First-principles data

Compound & Symmetry & System & experimental value & Method & Result \\
\hline
Tl2Pb2CuO6 & I4/mmm & at 7.5 GPa & - & DFT (PBE) & density of states within about 0.4 eV of the Fermi energy 0.124 states/eV per atom \\
HfZrS$_4$ & - & freestanding sheet, in-plane ε$_{xx}$ = ε$_{yy}$ = -1.5% & - & PW91 & electron affinity (EA) 5.35 eV \\
BiVO$_4$ (bismuth vanadate) & P$\bar{4}$m2, tetragonal & under an applied pressure of 20 GPa & BiVO4 (Pbcn) at ambient pressure: volume 13.46 Å³/atom (diffraction) & WC & volume 10.1 Å^3/atom \\
Al$_3$P$_2$As & P3m1, trigonal & - & - & PBE+D3 & elastic modulus C$_{13}$ 39.06 GPa; elastic modulus C$_{33}$ 159.4 GPa; elastic modulus C$_{44}$ 40.47 GPa \\
Mn3SnN & R-3m & +2.4% biaxial strain in the (0001) plane, other dimensions held & unstrained Mn3SnN (perovskite, Pm-3m): saturation moment per atom 0.396 μB (ferromagnetic, per Mn atom) & DFT (PBE) & net magnetic moment μ 0.00 μB/atom \\
ZnSiN$_2$ (zinc silicon nitride) & P3m1, trigonal & under an applied pressure of 9 GPa & - & DFT (PBE) & volumetric change -4.671 % \\
GeSiO$_4$ & F$\bar{4}$3m, cubic & - & - & r2SCAN meta-GGA & incompressibility 140 GPa \\
Al3O4 & Imma & - & - & DFT (PBE) & density of states within about 0.4 eV of the Fermi energy 0.173 states/eV per atom \\